Computed values

SrScPt2Ga (No. 119); DFT (r2SCAN); quadrupole coupling size (Sc) 12.2 MHz; highest NQR line (Sc) 2.61 MHz; field gradient Vzz (Ga) 2.09 ×10²¹ V/m²; field gradient's asymmetry (Ga) 0.00; quadrupole coupling size (Ga) 8.66 MHz; highest NQR line (Ga) 4.33 MHz
Sc3Co3Ga8 (No. 71); DFT (r2SCAN); nearest neighbours (Co–Ga) 2.46 Å; nearest neighbours (Ga–Ga) 2.48 Å; nearest neighbours (Co–Co) 2.54 Å; nearest neighbours (Sc–Co) 2.74 Å; nearest neighbours (Sc–Ga) 2.89 Å
Ti3BiTe (P21/m); DFT (r2SCAN); nearest neighbours (Ti–Te) 2.83 Å; nearest neighbours (Ti–Bi) 2.87 Å
Pd5TlSb (P4/mmm); DFT (r2SCAN); colour CIELAB (L*) 85; colour CIELAB (a*) 0.00; colour CIELAB (b*) 7; colour CIELAB (C*) 7
AgReCl4 (P-1); r²SCAN+rVV10 shifted to the HSE06 gap; refractive index at long wavelengths 2.22; electronic permittivity 4.91; refractive index at 589 nm 2.42; birefringence at long wavelengths 0.191; birefringence at 589 nm 0.360; onset of direct absorption at 1 per μm 2.56 eV
YGaSe2 (No. 166); r²SCAN+rVV10; distance to the next valence band 1.79 eV
Zn5Ga6Al (No. 12); DFT (r2SCAN); wavelength (dip in reflectance) 690 nm; reflectance (dip in reflectance) 75 %
Zr2CrPd9 (P4/mmm); DFT (r2SCAN) (remark: metallic, and in good metals electrons carry most of the heat); bulk over shear modulus 2.17; longitudinal sound speed 5.16 km/s; transverse sound speed 2.76 km/s; mean sound speed 3.08 km/s; Debye temperature 367 K; minimum lattice thermal conductivity 0.95 W/(m K)
MgCuAl2 (No. 63); DFT (r2SCAN); formation energy -0.19 eV per atom [experiment: formation enthalpy = -63.22 kJ/mol]
Cs3NaMg2Pb2 (No. 6); r²SCAN shifted to the HSE06 gap; refractive index at long wavelengths 3.56; electronic permittivity 12.6; refractive index at 589 nm 2.87; birefringence at long wavelengths 0.694; birefringence at 589 nm 0.356; onset of direct absorption at 1 per μm 0.66 eV
yavapaiite-type BaGe(PO4)2; DFT (r2SCAN); mean electron effective mass 0.65 electron masses
TiZnInGa (No. 47); DFT (r2SCAN); unscreened plasma energy of free electrons 4.90 eV; least unscreened plasma energy over polarisations 4.64 eV; lowest plasmon 13.98 eV; sunlight absorbed by an opaque piece 47 %; daylight through a 10 nm film 17 %; width of hyperbolic range 0.00 eV